Simulation summary

PBE run on AgIn3 (P-6m2, #187) finished: volume = 24.6 Å^3/atom
SevenNet-l3i5 (machine-learned potential) run on In4AsSb3 (P-4m2) finished: volume = 34.8 Å^3/atom
SevenNet-0 (machine-learned potential) run on cubic BaFeO3 (Pm-3m, #221) finished: volume = 13.1 Å^3/atom; vs lab value: BaFeO3 (R3m): volume 13.08 Å³/atom (293 K, diffraction)
PET-OMat-S (machine-learned potential) run on Cd3Hg2Te5 (R3m, #160), at 1 GPa finished: volume = 35.6 Å^3/atom
PBE+D3(BJ) run on MoW3S8 (Imm2, #44) finished: volume = 17.4 Å^3/atom
PBE run on TaSiCSn (Pmm2), -1% uniaxial strain along [001] finished: volume = 17.0 Å^3/atom
PBEsol run on InAl3O6 (R-3, #148) finished: volume = 10.1 Å^3/atom
PBE run on CrTi6C4Al (P-6m2) finished: volume = 12.5 Å^3/atom
MACE-MPA-0+D3(BJ) (machine-learned potential) run on TeI2 (P4_2/mnm, #136) finished: volume = 47.4 Å^3/atom
LDA run on 1T-ZrSe2 finished: volume = 23.3 Å^3/atom
SevenNet-0 (machine-learned potential) run on CsCl-type TiCu finished: volume = 14.6 Å^3/atom; vs lab value: TiCu (P4/mmm): volume 14.08 Å³/atom (diffraction)
CHGNet 0.3.0 (machine-learned potential) run on Zn2ScAl3O8 (R-3m, #166), (0001) biaxial strain, ε = +1.6% finished: volume = 10.6 Å^3/atom
GFN1-xTB (tight binding) run on HfZrTi2S8 (Pm), -1.2% biaxial strain in the (001) plane (remark: doubtful: it relaxed to a cell whose proportions differ from the given one's by over 8%) finished: volume = 18.4 Å^3/atom
WC run on AgCuPdBi (F-43m) finished: volume = 17.5 Å^3/atom
PET-OMat-S (machine-learned potential) run on RbMnSb (P4/nmm, #129) finished: volume = 33.4 Å^3/atom; vs lab value: volume 31.60 Å³/atom (diffraction)
PBE run on Al finished: volume = 16.4 Å^3/atom; vs lab value: volume 16.41 Å³/atom (diffraction)
PET-OMat-S (machine-learned potential) run on Li3FeN2 (Ibam, #72), -1% axial strain in the [010] direction finished: volume = 9.0 Å^3/atom
rigid-ion Morse (force field) run on Ca4ZnO5 (I4/mmm, #139), +1.5% axial strain in the [001] direction finished: volume = 13.0 Å^3/atom
PET-OMAD-S+D3(BJ) (machine-learned potential) run on Sr2TiHfO6 (Amm2, #38) finished: volume = 12.7 Å^3/atom
PBEsol run on ferroelectric LiTaO3 (R3c) finished: volume = 10.6 Å^3/atom; vs lab value: volume 10.57 Å³/atom (293 K, diffraction)
MACE-MPA-0 (machine-learned potential) run on Ca2Br3Cl (Pm, #6) finished: volume = 32.9 Å^3/atom
vdW-DF-C09 run on HgZn2O3 (R3, #146), (0001) biaxial strain, ε = +3.6% finished: volume = 13.9 Å^3/atom
r²SCAN run on Cu3Au-type PdAu3 finished: volume = 16.8 Å^3/atom
SevenNet-l3i5+D3(BJ) (machine-learned potential) run on orthorhombic tridymite (SiO2) (C222_1, #20), -0.8% axial strain in the [100] direction finished: volume = 14.5 Å^3/atom; vs lab value: unstrained SiO2 (C2221): volume 15.08 Å³/atom (diffraction)